DFT results

orthorhombic MnPt$_7$ in Cmmm
functional: r²SCAN+SOC
magnetic moment: 0.64 μB per atom

tetragonal BaRuO$_4$ in I4$_1$/a
functional: PBEsol
remark: not the ground state
largest spin moment on one atom: 0.754 μB

orthorhombic Ir$_3$B$_2$ in Imma, -1.5% strain applied along the [001] axis
functional: LDA
density of states within about 0.2 eV of the Fermi level: 0.363 states/eV per atom

monoclinic Cr$_2$Cu$_2$SbS$_6$ in C2/m, UUD spin structure
functional: HSEsol
magnetic moment: 0.11 μB per atom

monoclinic ScBiS$_2$ in C2/c
functional: r2SCAN
formation energy: -1.45 eV per atom

AlB2-type ZrB$_2$, -1% strain applied along the [0001] axis
functional: PBEsol
volume: 10.0 Å³ per atom
observed: unstrained ZrB2 (P6/mmm): volume 10.18 Å³/atom (diffraction)

tetragonal MgCd$_2$ZnTe$_4$ in P$\bar{4}$2m
functional: r2SCAN
electron effective mass: 0.13 electron masses

CoNiAl2 in Pmma, -1% biaxial strain in the (010) plane
functional: r2SCAN
longest distance from Co to its first shell of neighbours: 2.454 Å
strain normal to the (010) plane: 1.189 %

RuI3 in P63/mcm, +3% shear strain between [0001] and [1-100]
functional: vdW-DF3-opt2
density of states within about 0.2 eV of the Fermi level: 0.979 states/eV per atom

rhombohedral Nb$_5$V$_2$ in R$\bar{3}$m
functional: SCAN
density of states within about 0.2 eV of the Fermi level: 1.478 states/eV per atom

tetragonal V$_4$Fe$_4$Zn$_3$Cu in I4mm
functional: PBEsol
formation energy: -0.14 eV per atom

W4Al3 in I4/mmm, on the lattice of V4Al3
functional: r2SCAN
density of states within about 0.2 eV of the Fermi level: 0.515 states/eV per atom

orthorhombic Al$_2$TiO$_5$ in Pnnm, +3% biaxial strain in (010), no Poisson relaxation
functional: r2SCAN
electron effective mass: 2.37 electron masses

orthorhombic ScB$_2$ in Cmcm
functional: r2SCAN
volume: 11.9 Å³ per atom
observed: ScB2 (P6/mmm): volume 10.08 Å³/atom (diffraction)

orthorhombic Ir$_3$Rh$_3$Pt$_2$Al$_8$ in Fmm2, ordered, space group Fmm2, 57% unlike pairs
functional: MS1
density of states within about 0.4 eV of the Fermi level: 0.261 states/eV per atom

InFeRh4Al2 in P4/mmm
functional: PBEsol
remark: not the ground state; without LO-TO splitting
highest zone-center phonon: 334 cm⁻¹